With r²SCAN, we obtain for tetragonal Ca$_2$InSn (P4/mmm) a volume of 27.8 Å³ per atom. Calculations on tetragonal ordered HgSe$_{0.5}$Te$_{0.5}$ (I-42d) with r²SCAN yield a volume of 32.5 Å³ per atom. Calculations on tetragonal HfSiO$_4$ (I4$_1$/amd) (+0.5% strain applied along the [001] axis) with SevenNet-l3i5 (machine-learned potential) yield a volume of 11.0 Å³ per atom. When unstrained HfSiO4 (I41/amd) is measured, the volume is 10.73 Å³/atom (diffraction). With r²SCAN, we obtain for orthorhombic PtGe$_2$ (Pnnm) a volume of 17.7 Å³ per atom. Experimentally, it has a volume of 17.39 Å³/atom (diffraction). Calculations on tetragonal YPd$_2$Ge$_2$ (I4/mmm) with HSE yield a volume of 18.2 Å³ per atom. Calculations on orthorhombic Sb$_4$O$_4$TeS (Cmmm) with r²SCAN+rVV10 yield a volume of 17.2 Å³ per atom. With r²SCAN-L, we obtain for Ir5Pt3 (P4/mmm) (at 7.5 GPa) a volume of 14.6 Å³ per atom. Calculations on rhombohedral Pb$_3$Sn$_2$SeTe$_4$ (R3m) with GGA-PBEsol yield a volume of 31.4 Å³ per atom. Calculations on orthorhombic Hf$_2$ZrRu$_3$Fe$_3$Si$_3$ (Imm2) with GGA-PBEsol yield a volume of 13.5 Å³ per atom. Calculations on hexagonal Ti$_2$GaN (P6$_3$/mmc) with r²SCAN-L yield a volume of 12.9 Å³ per atom. Calculations on HfZrCoNi (Amm2) (-2% biaxial strain in the (001) plane) with GGA-PBEsol yield a volume of 15.5 Å³ per atom. Calculations on trigonal As$_2$O$_3$ (P31c) (P = 5 GPa) with MACE-MPA-0 (machine-learned potential) yield a volume of 14.0 Å³ per atom. In the lab, As2O3 (P21/c) at ambient pressure shows a volume of 15.41 Å³/atom (diffraction). With r²SCAN, we obtain for hexagonal Na$_6$AgAuO$_2$ (P-6m2) a volume of 22.4 Å³ per atom. With GGA-PBEsol, we obtain for tetragonal AgAu (P4/nmm) a volume of 16.8 Å³ per atom. With r²SCAN+D3(BJ), we obtain for monoclinic In$_2$Sb$_2$Te$_3$Se$_3$ (Pm) a volume of 29.5 Å³ per atom. With PET-OMAD-S (machine-learned potential), we obtain for tetragonal BaMgCuAs$_2$ (I-4m2) a volume of 22.2 Å³ per atom. Calculations on Ag2Ga2SeSTe2 (C2) with HSE yield a volume of 27.0 Å³ per atom. With GGA-PBEsol, we obtain for monoclinic Sn$_5$CdSe$_6$ (C2/m) a volume of 25.8 Å³ per atom. With PET-MAD-S 1.6 (machine-learned potential), we obtain for cubic RhAsSe (P2$_1$3) a volume of 17.7 Å³ per atom. With MS0, we obtain for tetragonal BeSiP$_2$ (I-42d) a volume of 16.6 Å³ per atom. With r²SCAN, we obtain for rhombohedral Hf$_2$TaN$_2$ (R-3m) a volume of 13.4 Å³ per atom. With PET-OMAD-S+D3(BJ) (machine-learned potential), we obtain for In5GaSe3S3 (P3m1) (+0.75% biaxial strain in the (0001) plane) a volume of 25.4 Å³ per atom. With r²SCAN, we obtain for monoclinic Ge$_3$C (C2/m) a volume of 16.9 Å³ per atom. Calculations on cubic FeGa (Pm-3m) with r²SCAN+rVV10 yield a volume of 12.5 Å³ per atom. Experiment gives FeGa (R-3m) a volume of 13.33 Å³/atom (diffraction). With MS-B86bl, we obtain for tetragonal ScTa$_2$Al$_4$ (I4/mmm) a volume of 17.8 Å³ per atom. With GGA-PBEsol, we obtain for NaCs4NBr2 (R-3m) a volume of 36.3 Å³ per atom. Calculations on IrPdO4 (Cmmm) with r²SCAN yield a volume of 10.8 Å³ per atom. Calculations on orthorhombic Ti$_2$Rh$_4$SiGe (Cmmm) (under biaxial strain of +0.75% in the (001) plane) with HISS yield a volume of 13.7 Å³ per atom. With MACE-MPA-0 (machine-learned potential), we obtain for Cd2AlBiO6 (R3) a volume of 12.3 Å³ per atom. Calculations on V$_2$AlC MAX phase (under biaxial strain of -0.5% in the (11-20) plane) with TM yield a volume of 11.7 Å³ per atom. Calculations on tetragonal AgPbTeF (P4/nmm) (P = 3 GPa) with rev-vdW-DF2 yield a volume of 22.1 Å³ per atom. Calculations on tetragonal MoRh$_2$Al (I4/mmm) with MACE-MPA-0 (machine-learned potential) yield a volume of 14.3 Å³ per atom.